Computed values

The (110) surface of WMo2Cr in P4mm (6.5 Å film) was studied in HSE06, where its work function Φ equals 4.82 eV.

Lutetium substituting for yttrium (LuY) in hexagonal Cu1 Mg1 Y1 in P-62m (16.7% Lu) was studied in PBEsol, where its electronic DOS in a window of about ±0.4 eV centered on the Fermi energy equals 0.818 states/eV per atom.

Within r2SCAN+D3(BJ), a sheet of SrBiSe2F in P4/nmm (2 layers) is found to have an effective mass of electrons of 0.10 mₑ.

Within PET-MAD-S 1.6 (machine-learned potential), triclinic Br4 Pb6 Se3 Te1 in P1 is found to have a shear modulus (VRH average) of 7.39 GPa, a polycrystalline Young's modulus (Hill) of 18.68 GPa, a max. Γ phonon freq. (computed cell) of 139.2 cm^-1, an alloy formation enthalpy from the C2/m parent compounds Pb3Te2Br2 and Pb3Se2Br2 of 4.919 meV per atom, a polycrystalline Poisson's ratio ν (Hill average) of 0.264 and a longitudinal acoustic velocity (polycrystalline average) of 1.916 km s⁻¹.

trigonal Bi1 Cs1 F6 Hg1 in P312 was studied in r2SCAN+D4, where its enthalpy of formation equals -2.32 eV atom⁻¹.

tetragonal In1 La1 Y2 in I-4m2 was studied in PBEsol, where its enthalpy of formation equals -0.28 eV atom⁻¹.

A two-dimensional structure of monoclinic Hf1 S6 Ta1 Zr1 in Cm (2 layers) was studied in HSE06+D3(BJ) (remark: doubtful), where its work function Φ equals 5.26 eV.

Within HISS, the (11-20) surface of CdZn3Se2Te2 in P3m1 (4.2 Å film) is found to have a calculated minimum vertical band gap of 3.749 eV.

Within r2SCAN, tetragonal Hf1 Pd4 Ti1 Zr6 in I4mm is found to have a crystal density of 8.531 g/cm3, an average nearest-neighbour interatomic distance of 2.862 angstrom, a lattice constant a of 4.656 angstrom, a length of lattice vector c of 21.54 angstrom, a Hf–neighbour distance averaged over the 14 closest atoms of 3.108 angstrom and a Ti–neighbour distance averaged over the 14 closest atoms of 3.106 angstrom.

Within r2SCAN, a neutral Cu vacancy in YCuMnGe2 in I-4m2 (25-atom cell, from the pure elements) is found to have a defect formation energy of 0.96 eV.

Within PBEsol, a neutral scandium vacancy (VSc) in hexagonal Rb1 Sc1 Te2 in P63/mmc (32-atom cell) (remark: doubtful) is found to have a total spin moment m_s of the cell of 1.043 μB.

trigonal S5 Te1 Ti3 in P3m1 was studied in HISS, where its electronic DOS in a window of about ±0.4 eV centered on the Fermi energy equals 0.229 states/eV per atom.

The (100) surface of tetragonal Hf1 Mo1 Zr1 in I4mm (6.7 Å film) was studied in r2SCAN+SOC (remark: doubtful: the cells may differ in a second way, such as a distortion that only some of them made, so their differences needn't come from the stated change), where its work function Φ equals 3.44 eV.

A slab cut parallel to the (001) plane of Al2 Ir1 Sc1 (about 14 Å thick (on the ordered crystal's own axes), with Tl for the outermost Al) was studied in PBEsol, where its electronic DOS in a window of about ±0.2 eV centered on the Fermi energy equals 0.648 states/eV per atom.

The neutral argon interstitial (Ar_i) in trigonal Co1 La1 Zn1 in P31m (27-atom cell, from the pure elements) was studied in PET-OMAD-S (machine-learned potential), where its defect formation energy equals 2.00 eV.

The neutral hydrogen interstitial (H_i) in trigonal Cl6 Ir1 Mg1 Rb1 in P312 (27-atom cell, from the pure elements) was studied in r2SCAN+rVV10, where its defect formation energy equals 1.19 eV.

Within PET-OMat-S (machine-learned potential), a neutral copper vacancy (VCu) (site 4 of 6) in cubic Al4 Cu9 in P-43m (52-atom cell, Al-rich) is found to have a defect formation energy of 0.36 eV.

The (10-11) surface of rhombohedral Cu2 Mg1 Se2 in R-3m (10.0 Å film) was studied in vdW-DF-cx, where its EA equals 4.56 eV.

Lead substituting for tantalum (PbTa) in 2H-TaSe2 in P63/mmc (25% Pb) was studied in vdW-DF3-opt2, where its electronic DOS in a window of about ±0.4 eV centered on the Fermi energy equals 0.712 states/eV per atom.

Within WC, monoclinic B1 Ba1 Na1 O3 in C2/m is found to have a V/N of 13.4 Å³/atom. In experiments on it, the volume is 13.52 Å³/atom (296 K, diffraction).

The (110) surface of tetragonal Sc1 Zn4 Zr5 in P4/mmm (9.2 Å film) was studied in r2SCAN, where its E_surf equals 1.63 J/m2.

Au substituting for Mg in BaMgF4 in Cmcm (1 in 4) was studied in r2SCAN, where its energy of substitution equals 9.22 eV.

Within r2SCAN, selenium substituting for oxygen (SeO) in tetragonal Bi2 Cu1 O4 in P4/ncc (1 in 16) (remark: not the ground state) is found to have a total spin moment m_s of the cell of 4 μB and a largest single-site spin moment (m_max) of 0.633 μB.

Within PBEsol, aluminum substituting for gallium (AlGa) (4-fold site) in orthorhombic Ga2 Rh2 Y1 in Cmme (1 in 12) is found to have an electronic DOS in a window of about ±0.4 eV centered on the Fermi energy of 0.508 states/eV per atom.

Within r2SCAN, Sn substituting for Ga in InGa2Al3N6 in P31m (1 in 6) is found to have a calculated max. energy gap near E_F of 2.243 eV and a calculated HOMO-LUMO energy gap ΔE_HL of 0.000 eV.

The (0001) surface of Fe in R-3m (13.5 Å film) was studied in r2SCAN, where its electronic DOS in a window of about ±0.2 eV centered on the Fermi energy equals 1.372 states/eV per atom.

A (110) film of EuIn4 (about 9 Å thick) was studied in HISS, where its calculated E_g equals 0.00 eV.

Within r2SCAN, S substituting for Se (site 1 of 2) in Y4ZnSe3 in I4/mmm (1 in 12) is found to have an energy of substitution of -0.40 eV.

Within LDA, bismuth substituting for tellurium (BiTe) (next to 3 Sc) in trigonal Ge1 Sb2 Sc2 Te7 in P-3m1 (1 in 21) (remark: doubtful: it includes the strain energy of another functional's geometry) is found to have an energy of substitution of 1.85 eV.

Within rev-vdW-DF2, a two-dimensional structure of orthorhombic S1 Se1 W1 in Pnma (2 layers) (remark: doubtful) is found to have an effective mass of electrons of 0.62 mₑ.

Within TM, lead substituting for platinum (PbPt) in hexagonal Pt2 Sn3 in P63/mmc (25% Pb) is found to have an electronic DOS in a window of about ±0.4 eV centered on the Fermi energy of 0.401 states/eV per atom.

Within HSE06, a (10-10) film of YbAuSb (about 8 Å thick, with Cu for the outermost Au) (remark: doubtful) is found to have an EA of 3.81 eV.